First-principles data

With r2SCAN, we obtain for NiSi2Yb (Cmcm, No. 63) a mean atomic volume of 16.0 Å³ per atom.
Calculations on C4Cr3Tc2 (P63/mmc, No. 194) with r2SCAN yield a computed energy band gap of 0.00 eV.
With r2SCAN, we obtain for B12Ge3Li2 (P42/mmc, No. 131) a theoretical density of 3.69 g/cc, a formation energy ΔEcp relative to the most competing phases of 207 meV atom⁻¹ and a cohesive energy of 5.21 eV atom⁻¹.
With HSE06, we obtain for rhombohedral Bi2Te3 (R-3m) a smallest vertical energy difference, up to 5 eV, between the electron band and the next band near the conduction band edge in HSE06 of 0.72 eV.
Calculations on Ag5Li3P8Si4 (P2, No. 3) with r²SCAN, from the elastic constants yield a longitudinal elastic wave velocity of the polycrystalline aggregate of 5.47 km/s, a polycrystalline shear wave velocity vs of 2.92 km/s and a Debye characteristic temperature from elastic data of 366 K.
Calculations on N3SnTcZn (C222, No. 21) with r2SCAN yield a total magnetic moment per atom of 0.00 Bohr magnetons per atom.
Calculations on Pd2Si (Pnma, No. 62) with r2SCAN yield a mean atomic volume of 14.2 Å³ per atom. Experimentally, Pd2Si (P-62m) has a volume of 13.94 Å³/atom (diffraction).
With r²SCAN+DMFT at 600 K with no U on the anions, we obtain for Hf2Ti2N3 (C2/m) a conductivity spectral weight from 0 to 0.5 eV in DMFT, normalised to its band-theory value of 101 %, a T_vis of a 10 nm metal film from DMFT of 25 %, a DMFT solar absorptance of a flat surface of 44 %, a DMFT absorption coefficient at 5000 nm of 33.5 per μm, a reflectivity at 5000 nm (DMFT) of 90 % and a PM-phase bandgap Eg in the DMFT calculation of optical spectra of 0.0 eV.
With r2SCAN, we obtain for a (110)-oriented As2Cd surface (I4122, No. 98) a surface energy σ of 0.60 J/m^2.
Calculations on B2GaO6Y (R-3, No. 148) (temperature: 300, grain: 20) with Boltzmann equation in r²SCAN yield an orientation-averaged phonon thermal conductivity at 300 K from r²SCAN Boltzmann transport calculations of 10.03 W/(m·K), a lattice thermal conductivity along the least conductive direction at 300 K (BTE, r2SCAN) of 9.58 W/(m·K), a κph anisotropy ratio (max/min, 300 K, r2SCAN-BTE) of 1.07, a mean relative phonon linewidth at 300 K (BTE, r2SCAN) of 1.68 %, a relative coherence contribution to the lattice thermal conductivity at 300 K (BTE, r2SCAN) of 3.65 % and an average lattice thermal conductivity at 300 K for a grain size of 20 nm (r2SCAN) of 4 W/(m·K).
With r²SCAN with the gap of HSE06, with independent particles, we obtain for ordered Sn0.25Ge0.25Si0.5 (I-42d, No. 122) a largest principal value of the long-wavelength refractive index n∞ of 3.64 and a single-oscillator energy E0 of 3.6 eV.
With r²SCAN+rVV10, we obtain for Ca4SnO5 (I4) a ΔHf of -2.83 eV atom⁻¹.
Calculations on Ba2Se7O16 (P1) with r2SCAN yield a theoretical density of 3.93 g/cc, a formation energy ΔEcp relative to the most competing phases of 40 meV atom⁻¹ and a cohesive energy of 3.92 eV atom⁻¹.
Calculations on WSeS (P-3m1) with HSE06+D3 yield a total magnetic moment per atom of 0.00 Bohr magnetons per atom.
Calculations on Mg2P2Sr (P-3m1, No. 164) with r2SCAN yield a theoretical density of 2.84 g/cc, a formation energy ΔEcp relative to the most competing phases of -101 meV atom⁻¹ and a cohesive energy of 3.56 eV atom⁻¹.
With r²SCAN, harmonic, we obtain for As2Ba2ClLa (P-3m1, No. 164) a lowest zone-centre optical mode frequency calculated with r2SCAN (negative if imaginary) of 56 cm⁻¹, a largest vibrational wavenumber at the Brillouin-zone centre (r2SCAN, LO shift omitted) of 175 cm⁻¹, a minimum r2SCAN phonon frequency at cell-doubling zone-boundary points (negative if imaginary) of 24 cm⁻¹, a frequency of the most unstable phonon mode from r2SCAN (negative, or 0 if all modes are stable) of 0 cm⁻¹, a maximum phonon wavenumber at the r2SCAN level of 190 cm⁻¹ and an average phonon frequency (r2SCAN) of 105 cm⁻¹.
Calculations on La2MgO4 (P42/ncm, No. 138) with r2SCAN yield a shear elastic modulus of 70 GPa and a modulus of elasticity of 177 GPa.
Calculations on CsSm5Te8 (C2/m) with HSE06 with spin-orbit coupling where it matters, over all directions (remark: without spin-orbit coupling) yield an electron effective mass m* of 0.49 mₑ.
With r²SCAN+U, we obtain for Be3Ce3Cr2O12 (Ia-3d, No. 230) a ΔHf of -3.14 eV atom⁻¹.
Calculations on BNZr3 (Cmcm, No. 63) with r²SCAN with the coupling to phonons yield a r2SCAN electronic specific heat coefficient γ, including any spin-orbit correction of 9.09 mJ/(mol K²).
Calculations on CaGaN (P4/nmm, No. 129) (spin-orbit: if heavy) with r2SCAN yield an intrinsic (phonon-limited) resistivity along the easy transport direction at 300 K of 9.92 μΩ·cm, a resistivity anisotropy ρ_max/ρ_min of 8.91, a phonon-limited resistivity at 77 K from the Ziman formula (r2SCAN, including any spin-orbit correction) of 2.31 μΩ·cm, a phonon-limited TCR at 300 K (r2SCAN, including any SOC correction) of 0.376 % per K, a Drude momentum relaxation time of electrons at 300 K in r2SCAN, with any spin-orbit coupling correction included of 19.5 fs and a plasma frequency (r2SCAN, with any SOC correction) of 4.22 eV.
Calculations on Au3In3Pt2Sn2Zr5 (Imm2, No. 44) with HSEsol yield a total magnetic moment per atom of 0.00 Bohr magnetons per atom.
With r²SCAN+rVV10, we obtain for As2Sc2SeZr (Immm, No. 71) a computed energy band gap of 0.00 eV.
Calculations on Pb2Be4O7 (P63mc) with r2SCAN yield a total magnetic moment per atom of 0.00 Bohr magnetons per atom.